Simulation summary

formula & space group & system & method & remark & result & experimental value \\
\hline
LaZrPd₆ & P4/mmm, tetragonal & - & r²SCAN & - & density ρ 10.46 g/cm³; E_hull (compound itself excluded from the hull) 5 meV atom⁻¹; E_coh 5.10 eV per atom; density of states at the Fermi level 0.20 per eV per atom & - \\
CuGaTeS & Cc & - & HSE06 with spin-orbit coupling where it matters, at 300 K & - & density of states effective mass of holes calculated with the HSE06 hybrid functional 0.46 mₑ & - \\
LaPdIn2 & Cmcm & (170) surface & r²SCAN & - & E_vac − EF 3.29 eV & - \\
Dy₃Cd₅ & Cmmm, orthorhombic & - & r²SCAN & - & bulk modulus K 62 GPa & - \\
europium manganite & Pnma, orthorhombic & - & r²SCAN & - & volume 11.2 Å3/atom & volume = 11.67 Å³/atom (diffraction) \\
Zr5Pb3S & P63/mcm & (0001) surface & the study of adsorption in HSE06+D4 (starting from r²SCAN's structures) & - & H adsorption energy (HSE06+D4) -1.04 eV & - \\
Ag₃SF & R3, rhombohedral & (101̄1) surface plane & r²SCAN & - & surface formation energy 0.31 J/m^2 & - \\
SrSi7N10 & Pc & - & PBE0 & - & calculated minimum direct band gap 6.28 eV; density ρ 3.32 g/cm³; E_hull (compound itself excluded from the hull) 14 meV atom⁻¹ & - \\
Sc₅SbAs₂ & Pnma, orthorhombic & - & r²SCAN+rVV10 & the magnetic order is undecided & maximum atomic magnetic moment μ_max 0.19 μB; net magnetization 0.00 T; magnitude of the spin polarization at the Fermi level 0.00 %; magnetic energy difference ΔE = E_other − EFM (lowest-energy other order) -3 meV per magnetic atom & - \\
Ta₃B₂ & P4/mbm, tetragonal & (221) surface plane & r²SCAN & - & surface formation energy 3.52 J/m^2 & - \\
Sr₅P₈ & C2/m, monoclinic & (131) surface plane & r²SCAN & - & IP 3.92 eV & - \\
Ti₃NbSn₂C₂ & P3m1, trigonal & (101̄1) surface plane & r²SCAN+rVV10 & - & surface formation energy 1.99 J/m^2 & - \\
Zn₂Sn₃O₈ & P4₃32, cubic & - & HSE06 & - & calculated minimum direct band gap 3.65 eV; density ρ 6.26 g/cm³; E_hull (compound itself excluded from the hull) 33 meV atom⁻¹ & - \\
antiperovskite Mg3AsN & Pm-3m & - & r²SCAN & without LO-TO splitting & top zone-centre optical mode 559 cm-1 & - \\
BeO & Pm-3n & (110) surface & HSE06, as a correction to r²SCAN+rVV10 & - & ionization energy (HSE06) 8.33 eV; E_vac − E_CBM (HSE06, most stable face) 1.25 eV & BeO (P63mc): electron affinity = 1.5 eV \\
Tb₂TeS & R3m, rhombohedral & - & r²SCAN & - & density ρ 7.90 g/cm³; E_hull (compound itself excluded from the hull) -14 meV atom⁻¹; density of states at the Fermi level 0.08 per eV per atom & - \\